Simulation summary

| crystal | space group | system | experiment | theory | remark | result |
|---|---|---|---|---|---|---|
| R8 Ge | R-3 | neutral Ge interstitial, 32-atom cell, from the pure elements | - | LDA | doubtful: it includes the strain energy of another functional's geometry | energy of formation 1.98 eV |
| C15 Au₂Na | - | neutral point defect V_Na, Na-rich limit, 24-atom supercell | - | PET-OMAD-S (machine-learned potential) | - | energy of formation 1.31 eV |
| tetragonal STO | - | - | band gap 3.26 eV (perovskite, single crystal, 3 K, optical absorption) | HSE06 | - | calculated VBM–CBM gap 3.44 eV |
| 2H-niobium disulfide | - | - | - | vdW-DF-C09 | - | D(E) averaged from about 0.2 eV below to about 0.2 eV above EF 0.875 states/eV per atom |
| IrPtGe₂ | Pmn2₁ | - | - | SCAN | - | D(E) averaged from about 0.4 eV below to about 0.4 eV above EF 0.152 states/eV per atom |
| Ge₇Si₃ | Cm | point defect B_Si (site 1 of 3), site fraction 1/9 | - | MACE-MPA-0 (machine-learned potential) | - | ΔE_sub 1.12 eV |
| Pt10In2AsP | Pmmm | Ga substituting for Pt (site 5 of 5), 10% Ga | - | LDA | - | cell length a 3.874 Å; lattice parameter b 7.089 Å; lattice parameter c 8.068 Å; mean dopant-site bond length (CN = 12) 2.797 Å; relative change in mean atomic volume 1.130 % |
| NiSi | Pmmn | (010) surface, 8.1 Å film | - | r2SCAN+rVV10 | doubtful: it includes the strain energy of another functional's geometry | surface energy γ 2.03 J m⁻² |
| KRbAu₂ (110) surface | Fm-3m | t_film = 8.7 Å | - | PBE+D3 | - | ionization potential (IP) 3.00 eV |
| Si₃GeO₈ | P2 | - | - | PBEsol | - | direction-averaged hole mass mh (harmonic mean) 1.029 mₑ; mixing enthalpy with respect to Pbcn GeO₂ and Pbcn SiO₂ 12.54 meV per atom |
| CdCl2 | R-3m | sheet, 1 layer | - | PET-OMat-S+D3(BJ) (machine-learned potential) | - | cleaving energy 0.19 J m⁻² |
| rutile-type ZrO2 | P42/mnm | (001) surface, 8.1 Å film | ZrO2 (phase not stated): mean surface energy 0.6 J/m² | PBEsol | - | surface energy γ 1.95 J m⁻² |
| TiMo3CN | Imm2 | - | - | PBE | doubtful: it includes the strain energy of another functional's geometry | formation energy -0.48 eV per atom |
| ScInN2 | I41/amd | - | - | MACE-MPA-0 (machine-learned potential) | - | bulk modulus B 183 GPa |
| GeSb₂Se₄ | R3m | - | - | HSE06 | - | calculated VBM–CBM gap 0.46 eV |
| Si₄GeC₂Sn | Cm | - | - | MACE-MPA-0 (machine-learned potential) | - | mixing enthalpy with respect to P3m1 Si₄Ge₃Sn and P3m1 Si₄C₃Sn 121.5 meV per atom |
| Cd₂TeSe | P-4m2 | - | - | WC | doubtful: it includes the strain energy of another functional's geometry | mixing enthalpy with respect to F-43m CdTe and F-43m CdSe 13.61 meV per atom |
| RuNiCu | I4mm | - | - | MACE-MPA-0 (machine-learned potential) | - | bulk modulus B 193 GPa |
| Sc₂GaAlO₆ | Cm | neutral point defect Hᵢ, 30-atom supercell, referenced to the pure elements | - | PBE | doubtful: it includes the strain energy of another functional's geometry | energy of formation 1.69 eV |
| Ga₂Al₃P₄As (010) surface | Cm | t_film = 7.8 Å | - | revPBE | - | CBM depth below vacuum 4.05 eV |
| CuSnS2 | P4mm | sheet, 3 layers | - | rev-vdW-DF2 | doubtful | cleaving energy 0.65 J m⁻² |
| β-bismuth monoiodide | C2/m | point defect Se_I (site 2 of 2), site fraction 1/12 | - | MACE-MPA-0+D3(BJ) (machine-learned potential) | - | ΔE_sub 0.59 eV |
| CaZrS₃ (calcium zirconium sulfide) | Pnma | (010) face, t_film = 7.4 Å | - | PBEsol | - | calculated VBM–CBM gap 1.36 eV |
| CuAl₂ (copper dialuminide) | Cmmm | (010) face, t_film = 5.8 Å | - | PW91 | doubtful: it includes the strain energy of another functional's geometry | surface energy γ 1.02 J m⁻² |